When Zr$_2$TiFe$_3$ in No. 166 is calculated with DFT-PBEsol, the lowest optical phonon frequency at Γ (imaginary shown as negative) is 133.7 1/cm.

When brannerite-type copper(II) metavanadate in No. 12 is calculated with PBEsol+SOC, the maximum spin magnetic moment on a single atom is 0.572 μ_B and the largest absolute orbital contribution to an atom's magnetic moment is 0.088 μ_B. As measured, CuV2O6 (triclinic, P-1) has an ordered moment of 0.7 μB (for Cu, 0 K, powder neutron diffraction with NMR extrapolation).

We ran PET-OMAD-S (machine-learned potential) on CaNbNO$_2$ in No. 99 and found that its bulk modulus B$_0$ is 103 GPa.

When Ti$_5$Mo in No. 2 is calculated with hybrid DFT (HSE06), the ΔE$_f$ is -0.01 eV atom⁻¹.